Calculated properties

r²SCAN+rVV10 run on hexagonal InMo3Te3 (P63/m) finished: total magnetic moment per atom = 0.00 μ_B/atom
HSE06 run on rhombohedral germanium selenide finished: computed band-gap energy = 0.69 eV; vs experiment: GeSe (Pnma): band gap 1.0 eV (single crystal, optical absorption)
r²SCAN+rVV10 run on tetragonal AgCu2Se4Ta (P-42m) finished: shear modulus = 18 GPa, elastic modulus = 47 GPa
revTPSS run on tetragonal Ge2Mn2Na (I4/mmm) finished: largest site-resolved magnetic moment = 2.99 Bohr magnetons, magnetization = 0.00 T, modulus of the electron spin polarization P(EF) = 0.00 %, ferromagnetic stabilization energy relative to the lowest competing magnetic order = -17 meV per magnetic atom